Computed values

ordered In0.75Ga0.25Te0.5Se0.5 in R3m, biaxially strained by -1.2% in the (0001) plane | rev-vdW-DF2 | mean atomic volume 31.1 Å³/atom
Al3NiCoIrZr3 in P-62m | SevenNet-0 (machine-learned potential) | mean atomic volume 16.7 Å³/atom
SnHfLi4Na4O8 in P-1 | MACE-MPA-0 (machine-learned potential) | mean atomic volume 12.5 Å³/atom
AlPtW2Mo3Ti in Pm | HSE06 | mean atomic volume 15.3 Å³/atom
AgNaC2N2 in R-3m | PET-MAD-S 1.6 (machine-learned potential) | mean atomic volume 17.1 Å³/atom [lab value: AgNaC2N2 (C2/c): volume = 17.61 Å³/atom (diffraction)]
SnTiBa2O6 in P4/mmm, uniaxial [001] strain of -0.75% | r2SCAN | mean atomic volume 13.4 Å³/atom
Pb4SrSe4S in Immm, biaxially strained by -2% in the (100) plane | PBEsol | mean atomic volume 27.5 Å³/atom
ordered SnS0.4Se0.2Te0.4 in R-3m, P = 8 GPa | SevenNet-0 (machine-learned potential) | mean atomic volume 24.7 Å³/atom
Al2Cu3CoHf2 in P3m1 | r2SCAN+rVV10 | mean atomic volume 14.6 Å³/atom
Pd2Pt2Ba2Sb3 in I-4m2 | r2SCAN | mean atomic volume 25.6 Å³/atom
GaMg2 in P-62c, P = 8 GPa | OFR2 | mean atomic volume 17.0 Å³/atom [lab value: GaMg2 (P-62c) at ambient pressure: volume = 20.15 Å³/atom (diffraction)]
Ag2BiAlSe4 in C2/m | PET-OMat-S (machine-learned potential) | mean atomic volume 22.8 Å³/atom
In2B3N4As in Imm2 | r2SCAN+D3(BJ) | mean atomic volume 11.5 Å³/atom
Al4ScY3O12 in Pm | MACE-MPA-0 (machine-learned potential) | mean atomic volume 10.3 Å³/atom
CN2OSe2 in P212121, P = 4 GPa | PET-OMat-S+D3(BJ) (machine-learned potential) (remark: doubtful: it relaxed to a cell whose proportions differ from the given one's by over 8%) | mean atomic volume 14.8 Å³/atom
Ge2Sn7C3 in Cm | PET-MAD-S 1.6 (machine-learned potential) | mean atomic volume 22.1 Å³/atom
CdAg2SiSSe3 in Cm | MACE-MPA-0 (machine-learned potential) | mean atomic volume 25.8 Å³/atom
FeGe2 in P4/mmm, no spin | PBEsol | mean atomic volume 14.1 Å³/atom
OsSrF6 in R-3 | PBEsol | mean atomic volume 12.9 Å³/atom
Ga6C3N2 in R-3m | MACE-MPA-0 (machine-learned potential) | mean atomic volume 12.1 Å³/atom
NiCo6Ag in P4/mmm | LDA | mean atomic volume 10.8 Å³/atom
HgZnCuBSe4 in I-4, uniaxial [100] strain of -1% | HSE06 | mean atomic volume 21.0 Å³/atom
Pb5Zn3Se4Te4 in Cm | r2SCAN | mean atomic volume 34.8 Å³/atom
BaMgCu in P4/nmm | PBEsol | mean atomic volume 28.3 Å³/atom
silver dicyanamide in Cmcm, uniaxial [001] strain of +1% | r2SCAN | mean atomic volume 14.4 Å³/atom [lab value: unstrained AgC2N3 (Pnma): volume = 14.53 Å³/atom (diffraction)]
C12H16CdN2O8 in C2/m | r2SCAN+D3(BJ)-ATM | mean atomic volume 9.5 Å³/atom [lab value: volume = 9.86 Å³/atom (293 K, diffraction)]
ScRuZn5 in P4/mmm, +1.2% biaxial strain in the (001) plane | MS-PBEl (remark: doubtful: the differences between the cells may be largely numerical noise or rounding) | mean atomic volume 17.0 Å³/atom
PdPt5 in P4/mmm | BLYP | mean atomic volume 16.6 Å³/atom
Nb4Ti in C2/m, uniaxial [100] strain of +0.8% | r2SCAN+rVV10 | mean atomic volume 17.7 Å³/atom
Ga2AlNAs2 in Imm2 | r2SCAN | mean atomic volume 18.1 Å³/atom
N3Br in Cmc21, at 4 GPa | rev-vdW-DF2 | mean atomic volume 14.7 Å³/atom
ZrLuSbO6 in P312 | vdW-DF-C09 | mean atomic volume 13.1 Å³/atom